Calculated properties

AuHg2GaS4 in I-42m was studied in vdW-DF3-opt2 (remark: doubtful: it includes the strain energy of another functional's geometry), where its ΔE_f equals -0.3 eV/atom.

Zn7S2Te5 in R3m was studied in r²SCAN, where its harmonic average of the effective mass of holes over crystal directions equals 0.294 m0.

Cu2HgSnS2Se2 in Fmm2 was studied in PBEsol, where its V/N equals 22 Å^3/atom.

Within HSE06, W2CoNiSi2 in R-3m is found to have an electronic density of states near the Fermi level (within about 0.2 eV) of 0.536 states/eV per atom.

ZrV2WN2 in Pmma was studied in HSE06, where its calculated band gap E_g equals 0.0 eV.

Ni3P2 in P-4m2 (uniaxially strained by +3% along [100], zero transverse strain) was studied in TM, where its electronic density of states near the Fermi level (within about 0.2 eV) equals 0.784 states/eV per atom.

Within MVS, NiPd2Fe in P4/mmm ((001)-plane biaxial strain: -1%) is found to have a net magnetic moment μ of 1.2 Bohr magnetons per atom.

Within HSE06+D3, SiSSe in I-4m2 is found to have a V/N of 24 Å^3/atom.

rhombohedral perovskite LaCuO3 ((0001)-plane biaxial strain: -0.5%) was studied in vdW-DF-cx, where its electronic density of states near the Fermi level (within about 0.2 eV) equals 0.279 states/eV per atom, its energy difference ΔE with respect to the unstrained lattice equals 0.420 meV per atom and its mean in-plane stress (negative in compression) equals -1.273 GPa.

Within PET-OMat-S (machine-learned potential), TaMoCo5Ni in P4/mmm is found to have a B_0 of 227 GPa.

When unstrained InVO4 (Cmcm) is measured, the volume is 13.53 Å³/atom (diffraction). InVO4-III ((001)-plane biaxial strain: +3%) was studied in PBEsol, where its V/N equals 14 Å^3/atom.

C10H12N2Te4 in P-1 was studied in r2SCAN+D3(BJ) (remark: doubtful), where its effective mass of electrons equals 2.31 m0.

LaYAl2O6 in Imm2 (uniaxial strain ε = +0.8% along [100]) was studied in PBEsol, where its energy difference ΔE with respect to the unstrained lattice equals 0.614 meV per atom and its σ (uniaxial, tension positive) equals 2.595 GPa.

Ta2MoS5Se in Cm (+3% shear strain between [100] and [010]) was studied in r2SCAN+D3(BJ), where its average nearest-neighbour interatomic distance equals 2.439 Å, its min. Ta–1NN distance equals 2.433 Å and its longest Ta bond length in the first coordination shell equals 2.598 Å.

Within vdW-DF2, Sn4NO in I41md is found to have a ΔE_f of 0.0 eV/atom.

MnCrIr2 in P2/m was studied in LDA, where its electronic density of states near the Fermi level (within about 0.2 eV) equals 0.815 states/eV per atom.

Ti2VS2Se4 in P3m1 was studied in mBEEF, where its electronic density of states near the Fermi level (within about 0.2 eV) equals 0.122 states/eV per atom, its spin polarisation in the vicinity of the Fermi level equals 59.40 % and its largest local magnetic moment (spin contribution) equals 1.353 Bohr magnetons.

C6H9N5Pd in P-1 was studied in LDA, where its effective mass of electrons equals 5.03 m0.

Ga7N3As4 in R3m (at a pressure of 16 GPa) was studied in r2SCAN+D3(BJ), where its electronic density of states near the Fermi level (within about 0.4 eV) equals 0.060 states/eV per atom.

SrIr3Ga2 in P6/mmm was studied in SG4 (remark: doubtful), where its electronic density of states near the Fermi level (within about 0.2 eV) equals 0.519 states/eV per atom.

Cd5HgO6 in C2/m was studied in LAK, where its electronic density of states near the Fermi level (within about 0.4 eV) equals 0.238 states/eV per atom.

Within PET-OMat-S (machine-learned potential), LaYFe2CGe2 in Cm (uniaxial strain ε = -0.5% along [100]) is found to have an energy difference ΔE with respect to the unstrained lattice of 0.268 meV per atom and a σ (uniaxial, tension positive) of -0.997 GPa.

Zn2SSe in Cm was studied in HSE06@PBE, where its calculated band gap E_g equals 2.5 eV.

SnGe3Se3Te in Amm2 (+2% biaxial strain in (100), no Poisson relaxation) was studied in LDA (remark: doubtful: the gap is so narrow that the bands may be crossed or inverted), where its calculated band gap E_g equals 0.1 eV.